Simulation summary

We ran PET-OMAD-S+D3(BJ) (machine-learned potential) on Bi2Sb4Se4Te5 [Cm] and found that its cell volume per atom is 28 Å³/atom. We ran PBEsol on Ga4TaNb3O16 [C2] and found that its cell volume per atom is 11 Å³/atom. As measured, KLaS2 (R-3m) has a volume of 28.79 Å³/atom (300 K, diffraction). When KLaS2 [R-3m] is calculated with HSE06, the cell volume per atom is 29 Å³/atom. We ran PBEsol on BeZnS2 [Cm] and found that its cell volume per atom is 17 Å³/atom. We ran PBEsol on La4MgIn3 [R-3m] and found that its cell volume per atom is 30 Å³/atom. We ran PBEsol on Bi4S2SeTe3 [Imm2] and found that its cell volume per atom is 30 Å³/atom. When Pd10Pb2BiSb [I4/mmm] is calculated with MACE-MPA-0 (machine-learned potential), the cell volume per atom is 19 Å³/atom. When Sr2OSe [Cmcm] is calculated with r²SCAN, the cell volume per atom is 26 Å³/atom.